Calculated properties

RhRbCs₂O₆ (space group #225) by DFT (LDA) → electronic density of states near the Fermi level (within about 0.2 eV) 1.245 states/eV per atom
TaNiCo4 (space group F-43m), on the lattice of TaIrCo4 by DFT-r2SCAN → net magnetization 1.08 μB per atom
Os₃FeTa₁₂ (space group #139) by DFT-r2SCAN → V/N 16.8 Å3/atom
Hf2S2SeTe (space group Pm) by HSE12s → computed band gap 0.46 eV
SrCaPd2O6 (space group Amm2), -0.8% uniaxial strain along [010] by LAK (remark: doubtful) → m_e* 1.40 m_0
NiAuIn4 (space group P4/mmm) by DFT-r2SCAN → heat of formation -0.25 eV/atom
MAX-phase GaTi₂N, under uniaxial strain of +2.25% in the [0001] direction, other dimensions fixed by r²SCAN+D3(BJ) → electronic density of states near the Fermi level (within about 0.2 eV) 0.399 states/eV per atom, strain energy per atom 6.153 meV/atom, axial stress under uniaxial loading (tensile positive) 6.755 GPa
CaO₂ (space group #141) by DFT-r2SCAN → structural energy difference relative to the I4/mmm form 757.9 meV/atom
LiCuPdLa (space group #160), shear strain of +2.4% between the [112̄0] and [11̄00] directions by r²SCAN+SOC → electronic density of states near the Fermi level (within about 0.2 eV) 0.454 states/eV per atom, mean Fermi velocity ⟨v_F⟩ 4.629 10⁵ m/s
Sn₄CuCo₂Ni (space group #12) by PBEsol+DMFT → largest screened d-shell local moment in the paramagnetic phase 0.193 μB, highest instantaneous on-site magnetic moment of the d electrons 1.373 μB, quasiparticle mass enhancement 1/Z 1.315
Ni₉Hf₂Mg (space group #123), (001) biaxial strain, ε = +2.4% by BEEF-vdW → electronic density of states near the Fermi level (within about 0.4 eV) 0.841 states/eV per atom, spin polarization ratio near the Fermi energy -18.85 %, maximum atom-resolved spin moment 0.344 μB
Pd₂ZrBaSb₂ (space group #164) by WC (remark: doubtful: it includes the strain energy of another functional's geometry) → heat of formation -0.90 eV/atom
SnGa₂Pd₃Sr₃ (space group #8) by DFT-r2SCAN → heat of formation -0.68 eV/atom
spinel Fe₂CoO₄ by DFT-PBEsol (remark: doubtful: two programs disagree under PBEsol) → net magnetization 0.71 μB per atom; vs experiment: saturation moment per atom = 0.529 μB (spinel)
CdBrI (space group #186), at p = 4 GPa by rev-vdW-DF2 → theoretical density 6.171 g/cm3, average nearest-neighbor distance 2.831 Å, average of the 6 shortest interatomic distances from the Cd site 2.852 Å
Co3N (space group P6322), -1% biaxial strain in the (11-20) plane by vdW-DF2 → electronic density of states near the Fermi level (within about 0.2 eV) 1.302 states/eV per atom, spin polarization ratio near the Fermi energy -34.74 %, maximum atom-resolved spin moment 0.686 μB
Zn₃Cd₂Se₃Te₂ (space group #160), at p = 1 GPa by GW (G₀W₀@r²SCAN) → computed band gap 1.02 eV
Au₉NiAg₂ (space group #12) by EAM (force field) → V/N 16.4 Å3/atom
Hg₂Pb₃S₄Te (space group #44) by DFT-PBEsol (remark: doubtful: it relaxed to a cell whose proportions differ from the given one's by over 8%) → m_e* 0.47 m_0
Bi₂Ru (space group #12) by vdW-DF3-opt1 → electronic density of states near the Fermi level (within about 0.2 eV) 0.652 states/eV per atom
Ru₂Mo₅ (space group #12) by PET-OMat-S (machine-learned potential) → V/N 15.3 Å3/atom
Cr₂InAlO₈ (space group #164) by DFT-PBEsol → direction-averaged optical dielectric constant 5.051, polarization-averaged long-wavelength refractive index 2.247
Ni₂Co₄WMo (space group #65), (010) biaxial strain, ε = -1.2% by HSE12+SOC → electronic density of states near the Fermi level (within about 0.2 eV) 0.374 states/eV per atom
Y₂Sr₂O₅ (space group #123) by HISS (remark: doubtful) → orientationally averaged effective hole mass (harmonic average) 1.225 m_0
PtZrGe₂ (space group #129) by DFT-r2SCAN → electronic density of states near the Fermi level (within about 0.2 eV) 0.480 states/eV per atom
GaTaO4 (space group Pnc2) by DFT-PBEsol → V/N 10.7 Å3/atom
MoTaN (space group #129) by SCAN → electronic density of states near the Fermi level (within about 0.2 eV) 0.260 states/eV per atom
SnZrScN (space group #187) by DFT-r2SCAN → theoretical density 6.533 g/cm3, average nearest-neighbor distance 2.454 Å, unit-cell parameter a 3.289 Å, cell parameter along the c axis 14.59 Å, average of the 3 shortest interatomic distances from the Zr site 2.317 Å
beta-GaSe (space group P63/mmc) by r²SCAN+D3(BJ) → V/N 24.5 Å3/atom; vs experiment: volume = 24.24 Å³/atom (diffraction)
Zn₂AuYGe (space group #107), using the CaAuZn₂Ge cell parameters by DFT-PBEsol → electronic density of states near the Fermi level (within about 0.2 eV) 0.369 states/eV per atom
CaBa₃Ge₂O₈ (space group #164) by HLE17 → m_e* 0.49 m_0
As (space group #12) by rVV10 (remark: doubtful: it relaxed to a cell whose proportions differ from the given one's by over 8%) → V/N 23.8 Å3/atom; vs experiment: As (R-3m): volume = 21.53 Å³/atom (diffraction)